DFT results

Task: estimate the r2SCAN result for anhydrite (CaSO4) (Cmcm) (-2.4% biaxial strain parallel to (001), zero out-of-plane strain).
Answer: CBM effective mass 0.53 m0

Q: What does LDA give for YIn4N5 (I4/m) (biaxial ε∥ = +0.75%, (001) plane)?
A: The calculated band gap Eg is 0.4 eV.

When ScCuO2 (3-layer polytype, R-3m) at ambient pressure is measured, a = 3.216, c = 17.089 Å (diffraction).
Q: What does PBEsol give for delafossite ScCuO2 (R-3m) (at 4.5 GPa)?
A: The unit-cell edge length a is 3.164 Å, the unit-cell edge length c is 16.93 Å, the density is 4.768 g/cm3, the ⟨dNN⟩ is 1.876 Å, the minimum distance from Cu to its nearest neighbors is 1.805 Å and the distance from Cu to its farthest first-shell neighbor is 1.805 Å.

Q: What does SevenNet-0 (machine-learned potential) give for Na2CaSiO4 (I-42m)?
A: The heat of formation is -2.4 eV per atom.

Q: What does r2SCAN give for Hf2TiO6 (I4/mmm) (at p = 4 GPa) (remark: doubtful)?
A: The CBM effective mass is 1.97 m0.

Q: What does PBE give for ordered PbTi0.5Hf0.5O3 (Pmm2) (biaxial ε∥ = -3%, (001) plane) (remark: doubtful)?
A: The reciprocal of the direction-averaged inverse hole effective mass is 0.454 m0.

Task: estimate the PBEsol result for PbSiGe2 (P-4m2).
Answer: Voigt–Reuss–Hill shear modulus 30.08 GPa, VRH Young's modulus 76.74 GPa, second-order elastic constant C11 100.2 GPa, second-order elastic constant C12 30.42 GPa, second-order elastic constant C13 41.31 GPa and second-order elastic constant C33 86.15 GPa

Task: estimate the GLLB-SC result for a two-dimensional structure of ordered Sn0.5Ge0.5Bi2Te4.
Answer: CBM effective mass 0.12 m0

Q: What does PBE give for Ni5Zn2Al3 (P4/mmm) (biaxial ε∥ = +1%, (100) plane)?
A: The N(E) within ~0.2 eV of EF is 0.500 states/eV per atom, the energy relative to the unstrained structure is 0.597 meV per atom and the average of the two in-plane principal stresses (tension taken as positive) is 1.049 GPa.

Q: What does PBE+D3 give for InSbSe3 (Cm) (at p = 0.5 GPa) (remark: doubtful: it relaxed to a cell whose proportions differ from the given one's by over 8%)?
A: The atomic volume is 32 Å³/atom.

Task: estimate the PBEsol result for MnFe2Ni3 (C2/m) (uniaxial [100] strain of -3%).
Answer: atomic volume 11 Å³/atom

Task: estimate the rev-vdW-DF2 result for ordered TiSSe0.5Te0.5 (P3m1) (with the lattice vectors of Mo2S2SeTe).
Answer: ⟨dNN⟩ 2.483 Å and Ti-site bond length averaged over the 6 nearest neighbours 2.535 Å

Q: What does PBEsol give for ZrNbCN (R3m) (remark: doubtful: it includes the strain energy of another functional's geometry)?
A: The heat of formation is -1.2 eV per atom.

Measurements on HfO2 (P21/c) find a volume of 11.53 Å³/atom (diffraction).
Q: What does r2SCAN give for monoclinic HfO2 (P21/c)?
A: The atomic volume is 11 Å³/atom.

Q: What does PBEsol give for LaCo2Ge2 (I4/mmm)?
A: The atomic volume is 17 Å³/atom.

Task: estimate the HSE06 result for ZrHfO4 (P4/mmm) (on the lattice of ZrTiO4).
Answer: calculated band gap Eg 5.2 eV